Simulation summary

DFT-r2SCAN predicts that the (10-13) surface of WNiP2 (P63/mmc) (no spin) has an electron work function of 4.90 eV.
DFT-r2SCAN gives Cd<sub>7</sub>HgTe<sub>8</sub> (F-43m) an electronic contribution to the dielectric constant from r2SCAN of 8.12.
DFT-r2SCAN gives hexagonal close-packed Mn (no spin) a volume per atom of 10.4 Å³/atom. In the lab, Mn (I-43m) shows a volume of 12.21 Å³/atom (298 K, diffraction).
DD-r²SCANH with spin-orbit coupling gives PbAg<sub>2</sub>GeS<sub>4</sub> (Ama2) a calculated E<sub>gap</sub> of 2.02 eV. In the lab, PbAg2GeS4 (Ama2) shows a band gap of 1.68 eV (orthorhombic).
the study of doping limits (r²SCAN+rVV10, against HSE06's band edges) gives Sn<sub>5</sub>La<sub>12</sub>S<sub>28</sub> (P1) an n-type Fermi-level pinning position below the conduction band edge of 0.42 eV and a p-type doping limit above the VBM of 1.01 eV.
DFT-r2SCAN predicts that Ta<sub>2</sub>ZrC (Cmmm) has a density of 11.87 g/cm3, an E<sub>hull</sub> (compound itself excluded from the hull) of 67 meV atom⁻¹, a cohesive energy of 7.78 eV per atom and a density of states at the Fermi level of 0.55 per eV per atom.
DFT-r2SCAN predicts that W<sub>7</sub>Ta (R-3m) has a volume per atom of 16.1 Å³/atom.
DFT-HSE06 predicts that Tl2Ag2GeTe4 (Fmm2) has a calculated min. direct gap of 0.90 eV.